Simulation summary

We ran r2SCAN meta-GGA on ordered CdBr1.5Cl1.5 (C2, monoclinic) (0.5 GPa) (remark: without LO-TO splitting) and found that its highest phonon wavenumber at q = 0 (without LO–TO splitting) is 261 cm⁻¹.

When Ca1 Hf1 Ir2 Zr1 (I-4m2, tetragonal) is calculated with r2SCAN+SOC, the DOS within ~0.4 eV of E_F is 0.588 states/eV per atom and the mixing energy relative to CaHf2Ir2 and CaZr2Ir2 in the I4/mmm structure is 1.447 meV/atom.

When Al2 Bi1 O8 Sb1 (Cmmm, orthorhombic) is calculated with DFT (PBEsol), the transverse elastic wave velocity in the polycrystal is 4.027 km/s and the Debye temperature from elastic wave velocities is 604.5 K.

When Al1 Ca1 Sr1 (P4/nmm, tetragonal) is calculated with AM05, the heat of formation is -0.02 eV atom⁻¹.

We ran rigid-ion Morse (force field) on Sr2SiO4 (I4/mmm) and found that its elastic modulus C44 is 51.53 GPa, its Poisson's ratio (Voigt–Reuss–Hill average) is 0.320, its speed of sound (longitudinal, polycrystalline) is 6.345 km/s, its transverse elastic wave velocity in the polycrystal is 3.267 km/s and its Debye temperature from elastic wave velocities is 469.5 K.

When CrB-type molybdenum monoboride is calculated with r2SCAN meta-GGA, the cell volume per atom is 10.3 Å³ per atom. As measured, MoB (I41/amd) has a volume of 10.23 Å³/atom (diffraction).

We ran PET-OMat-S (machine-learned potential) on Co1 Si1 V1 (F-43m, cubic) and found that its heat of formation is -0.54 eV atom⁻¹.

We ran DFT (PBEsol) on Ca3 Pd2 (Immm, orthorhombic) (remark: without LO-TO splitting) and found that its highest phonon wavenumber at q = 0 (without LO–TO splitting) is 212 cm⁻¹.

We ran r2SCAN meta-GGA on HfCuGe (P-6m2) and found that its c-axis resistivity–mean free path product is 11.47 10⁻¹⁶ Ω m².

We ran DFT (PBEsol) on molybdenum diarsenide (C2/m, monoclinic) (starting from the C2 structure) and found that its DOS within ~0.2 eV of E_F is 0.349 states/eV per atom, its G_Hill is 95.51 GPa, its modulus of elasticity (Hill average) is 238.0 GPa, its relative total energy (C2/m phase taken as zero) is 0.00 meV/atom, its Poisson's ratio (Voigt–Reuss–Hill average) is 0.246 and its speed of sound (longitudinal, polycrystalline) is 5.883 km/s.

When C1 O1 Zr2 (R3m, rhombohedral) is calculated with DFT-LDA, the DOS within ~0.2 eV of E_F is 0.167 states/eV per atom and the average electron speed at the Fermi level is 4.352 10⁵ m/s.

When platinum digermanide (Pnnm, orthorhombic) (+2% (001) biaxial strain) is calculated with DFT (PBEsol), the DOS within ~0.2 eV of E_F is 0.371 states/eV per atom and the mean in-plane stress σ_∥ (positive = tensile) is 5.392 GPa.

When Ca3 Ge1 O5 (P-43m, cubic) is calculated with r2SCAN+D3(BJ)-ATM, the static k value is 11.0.

We ran DFT (PBEsol) on ordered MgS0.5Se0.5 (I-42d, tetragonal) and found that its cell volume per atom is 24.3 Å³ per atom.

When Cu1 P1 Se2 Tl2 (I-4m2, tetragonal) is calculated with PET-OMat-S (machine-learned potential) (remark: without LO-TO splitting), the highest phonon wavenumber at q = 0 (without LO–TO splitting) is 256 cm⁻¹.

We ran DFT (PBEsol) on Li2 Sn1 Sr1 Te4 (I-42m, tetragonal) and found that its elastic modulus C33 is 32.97 GPa, its elastic modulus C44 is 12.52 GPa, its max. Γ phonon freq. (computed cell) is 317.8 cm⁻¹, its Poisson's ratio (Voigt–Reuss–Hill average) is 0.304, its speed of sound (longitudinal, polycrystalline) is 2.980 km/s and its transverse elastic wave velocity in the polycrystal is 1.581 km/s.